According to DFT-LDA, the (100) surface of BaTa2O6 [Pbam] (9.1 Å film) has a CBM depth below vacuum of 3.46 eV.
At the PBE0@PBE level, the (010) surface of ZrS2 [P21/c] (9.5 Å film) shows a CBM depth below vacuum of 2.53 eV.
At the PBE+D3(BJ) level, a two-dimensional structure of TaNbWSe<sub>4</sub>S<sub>2</sub> [Cm] (2 layers) (remark: doubtful) shows a CBM depth below vacuum of 5.39 eV.
At the PBE+D3(BJ) level, a (11-20)-oriented surface of InGaAlSb<sub>3</sub> [P3m1] (6.6 Å film) shows a CBM depth below vacuum of 4.48 eV.
According to DFT (PBE), a sheet of HfTiS6 (remark: doubtful) has a CBM depth below vacuum of 4.98 eV.
According to DFT (PBEsol), a (010)-oriented surface of ordered Mg<sub>0.5</sub>Zn<sub>0.5</sub>O [C2/m] (7.5 Å film) has a CBM depth below vacuum of 4.00 eV.
According to DFT (PBE), a two-dimensional structure of HfS<sub>2</sub> (hafnium disulphide) has a CBM depth below vacuum of 5.23 eV.
At the DFT (PBEsol) level, the (010) surface of NaLiS2 [C2/m] (4.6 Å film) shows a CBM depth below vacuum of 3.39 eV.
According to DFT (PBEsol), the (11-20) surface of Ag2TaNbO6 [R-3] (10.9 Å film) has a CBM depth below vacuum of 3.92 eV.
At the DFT (PBE) level, a sheet of MoWSe4 shows a CBM depth below vacuum of 3.54 eV.
According to DFT (r2SCAN), a (110)-oriented surface of antifluorite dirubidium selenide [Fm-3m] (17.2 Å film) has a CBM depth below vacuum of 1.49 eV.
According to DFT-LDA, a two-dimensional structure of ordered MoTe<sub>1.5</sub>S<sub>0.5</sub> [Cm] (2 layers) (remark: doubtful) has a CBM depth below vacuum of 3.87 eV.
According to PBE+D3(BJ), a two-dimensional structure of ordered In<sub>0.5</sub>Ga<sub>0.5</sub>Se [P3m1] (1 layer) (remark: doubtful) has a CBM depth below vacuum of 4.24 eV.
At the DFT (PBEsol) level, the (11-20) surface of Al2SbP [R3m] (4.1 Å film) shows a CBM depth below vacuum of 3.77 eV.
At the DFT-LDA level, a (010)-oriented surface of Bi<sub>3</sub>SbS<sub>2</sub>Te<sub>4</sub> [Cm] (8.5 Å film) shows a CBM depth below vacuum of 4.45 eV.
According to DFT (PBE), the (11-20) surface of YAlN2 [P3m1] (8.6 Å film) has a CBM depth below vacuum of 1.90 eV.
According to hybrid DFT (HSE06), a two-dimensional structure of InS (indium(II) sulfide) has a CBM depth below vacuum of 4.01 eV.
According to vdW-DF, a thin film exposing the (11-20) face of ordered Ga<sub>0.5</sub>Al<sub>0.5</sub>P (about 8 Å thick ({110} on the underlying cubic axes), with Sb for the outermost P) has a CBM depth below vacuum of 3.88 eV.
According to PBE+D3(BJ), a two-dimensional structure of SnSb<sub>2</sub>Se<sub>2</sub>Te<sub>2</sub> [R3m] (1 layer) (remark: doubtful) has a CBM depth below vacuum of 4.61 eV.
According to DFT (PBE), a (110)-oriented surface of NbN (niobium mononitride) [I4<sub>1</sub>md] (13.4 Å film) has a CBM depth below vacuum of 2.62 eV.
At the DFT (r2SCAN) level, a (110)-oriented surface of ZnTe (zinc telluride) [F-43m] (17.2 Å film) shows a CBM depth below vacuum of 3.18 eV. Experimentally, ZnTe (cubic, F-43m) has an electron affinity of 3.5 eV.
According to DFT (PBEsol), a thin film exposing the (110) face of InSb (indium(III) antimonide) (about 12 Å thick) has a CBM depth below vacuum of 4.10 eV.
According to PBE+D3(BJ), a two-dimensional structure of BiSbSeTe<sub>2</sub> [R3m] (2 layers) (remark: doubtful) has a CBM depth below vacuum of 4.41 eV.
At the DFT (PBE) level, a (110)-oriented surface of ordered Ge<sub>0.5</sub>Si<sub>0.5</sub>C [I-42d] (7.9 Å film, hydrogen-capped) shows a CBM depth below vacuum of 2.55 eV.
According to DFT-LDA, a two-dimensional structure of α-tin(II) selenide [Pnma] (1 layer) has a CBM depth below vacuum of 3.76 eV. In the lab, SnSe (orthorhombic (GeS-type, Pnma)) shows an electron affinity of 4.03 eV ((100) face, photoemission plus optical absorption).
At the WC level, a (110)-oriented surface of cubic boron monophosphide (6.4 Å film) shows a CBM depth below vacuum of 5.18 eV.
According to rSCAN, the (010) surface of Hg2ZnTe3 [Imm2] (20.6 Å film) has a CBM depth below vacuum of 4.56 eV.
At the DFT (PBEsol) level, the (100) surface of TiSiO4 [Cmmm] (9.4 Å film) shows a CBM depth below vacuum of 6.81 eV.
According to DFT (PBE), a (100)-oriented surface of α-tungstic oxide [P4/ncc] (13.2 Å film) has a CBM depth below vacuum of 7.45 eV. When WO3 (P21/c) is measured, the electron affinity is 6.4 eV.
According to DFT (PBEsol), a two-dimensional structure of PbI<sub>2</sub> (lead diiodide) has a CBM depth below vacuum of 3.87 eV.
At the DFT-LDA level, a two-dimensional structure of Bi<sub>3</sub>AsSe<sub>6</sub> [Cm] (2 layers) (remark: doubtful) shows a CBM depth below vacuum of 5.16 eV.
At the DFT (PBEsol) level, the (10-10) surface of wurtzite LiBr [P63mc] (7.2 Å film) shows a CBM depth below vacuum of 2.15 eV.